First-principles data

PdErAsP in P4/nmm by MS1 => electronic DOS in a window of about ±0.4 eV centered on the Fermi energy 0.838 states/eV per atom, spin polarization near EF -23.13 %, maximum local spin moment 2.753 Bohr magnetons
Cd2Cs2PSb in P4mm by GGA-PBEsol => electronic DOS in a window of about ±0.4 eV centered on the Fermi energy 0.095 states/eV per atom
hexagonal WC in P-6m2 by LDA => electronic DOS in a window of about ±0.4 eV centered on the Fermi energy 0.142 states/eV per atom
CdZnPd2Pt2Sc2 in P-4m2, superlattice, 2/2 stacking by BEEF-vdW => electronic DOS in a window of about ±0.4 eV centered on the Fermi energy 0.508 states/eV per atom
TiZrHf2C2Si2 in Pm, superlattice, 1/1 stacking by mBEEF => electronic DOS in a window of about ±0.4 eV centered on the Fermi energy 0.335 states/eV per atom
Sc4FeCo in I422 by HISS => electronic DOS in a window of about ±0.4 eV centered on the Fermi energy 0.658 states/eV per atom
CoRuCuAl2 in Pmn21, 2 + 2 superlattice by r²SCAN => electronic DOS in a window of about ±0.4 eV centered on the Fermi energy 0.579 states/eV per atom, spin polarization near EF -37.78 %, maximum local spin moment 1.396 Bohr magnetons
Al2MoCrV2Nb2 in Pm, superlattice, 1/1 stacking by GGA-PBEsol (remark: doubtful: the average over energy may be far from the value at the Fermi level itself, and can even change the other way) => electronic DOS in a window of about ±0.4 eV centered on the Fermi energy 1.169 states/eV per atom
Heusler Co2MnGe by r²SCAN => electronic DOS in a window of about ±0.4 eV centered on the Fermi energy 0.376 states/eV per atom, spin polarization near EF 59.61 %, maximum local spin moment 3.152 Bohr magnetons; vs experiment: ordered moment = 3.25 μB (for Mn, XMCD)
Rh3RuZr4 in Amm2 by LDA => electronic DOS in a window of about ±0.4 eV centered on the Fermi energy 0.525 states/eV per atom
Pd3Pb in Pm-3m by vdW-DF3-opt2 => electronic DOS in a window of about ±0.4 eV centered on the Fermi energy 0.471 states/eV per atom
Sn4Ir4MgLi in Pmm2, superlattice, 1/1 stacking by LDA => electronic DOS in a window of about ±0.4 eV centered on the Fermi energy 0.424 states/eV per atom
Pd2B in I4/mcm by r²SCAN => electronic DOS in a window of about ±0.4 eV centered on the Fermi energy 0.364 states/eV per atom
Cr2Fe4CoRu in P-4m2, 1 + 1 superlattice by vdW-DF2 (remark: doubtful: the cells may be in different spin or electronic states, so their differences needn't come from the stated change) => electronic DOS in a window of about ±0.4 eV centered on the Fermi energy 1.335 states/eV per atom, spin polarization near EF 1.65 %, maximum local spin moment 0.892 Bohr magnetons
Y2CrFeIn in Pmma, 2 + 2 superlattice by GGA-PBEsol => electronic DOS in a window of about ±0.4 eV centered on the Fermi energy 1.034 states/eV per atom, G_Hill 32.06 GPa, E_Hill 85.31 GPa, Hill-averaged Poisson ratio 0.330, longitudinal sound speed in the polycrystalline material 4.414 km s⁻¹, transverse sound velocity vt of the polycrystalline aggregate 2.221 km s⁻¹
CrTi2 in I4/mmm by v2-sregTM => electronic DOS in a window of about ±0.4 eV centered on the Fermi energy 1.599 states/eV per atom